Relaxed structures from a DFT study of P on Ga's site in GaSb (F-43m)

They can include metastable forms and reference structures, such as a clean host or a free molecule. Learned potentials proposed many of the starting structures, and made any amorphous part.

A periodic cell (Ga26PSb27, charge +1, net moment 1 μB), relaxed in r2SCAN+rVV10:
54
Lattice="9.157 0 -9.157 0 9.157 -9.157 9.157 9.157 0" pbc="T T T"
Sb 10.658 10.673 -16.809
Sb 13.726 13.731 -16.782
Sb 16.735 16.8 -16.725
Sb 10.673 7.626 -13.724
Sb 7.628 10.681 -13.719
Sb 13.732 10.691 -13.739
Sb 10.692 13.73 -13.745
Sb 16.779 13.734 -13.729
Sb 13.735 16.788 -13.735
Ga 6.109 6.113 -12.206
Ga 9.157 9.155 -12.198
Ga 12.206 12.205 -12.204
Sb 10.687 4.598 -10.688
Sb 7.632 7.633 -10.68
Sb 13.724 7.629 -10.677
Sb 4.594 10.684 -10.686
Sb 10.683 10.687 -10.684
Sb 16.792 10.703 -10.671
Sb 7.637 13.738 -10.676
Sb 13.744 13.734 -10.693
Sb 10.753 16.79 -10.734
Ga 9.156 6.108 -9.155
Ga 6.113 9.156 -9.156
Ga 12.197 9.154 -9.158
Ga 9.155 12.199 -9.156
P 9.145 18.279 -9.169
Ga 6.092 3.06 -9.118
Ga 3.063 6.091 -9.14
Sb 7.622 4.598 -7.624
Sb 4.59 7.624 -7.638
Sb 10.681 7.632 -7.632
Sb 7.629 10.686 -7.63
Sb 13.716 10.681 -7.632
Sb 10.674 13.734 -7.638
Ga 6.077 0.034 -6.078
Ga 9.116 3.053 -6.098
Ga 0.014 6.097 -6.098
Ga 6.097 6.101 -6.091
Ga 12.208 6.111 -6.106
Ga 3.052 9.106 -6.104
Ga 9.156 9.155 -6.113
Ga 6.109 12.207 -6.108
Ga 12.204 12.212 -6.106
Sb 4.575 4.57 -4.578
Sb 7.637 7.629 -4.586
Sb 10.682 10.681 -4.591
Ga 3.08 0.03 -3.079
Ga 0.035 3.059 -3.059
Ga 3.06 6.101 -3.059
Ga 9.145 6.098 -3.057
Ga 6.102 9.116 -3.053
Ga 6.108 3.06 -3.048
Ga 3.055 3.051 -0.038
Ga 6.1 6.102 -0.013
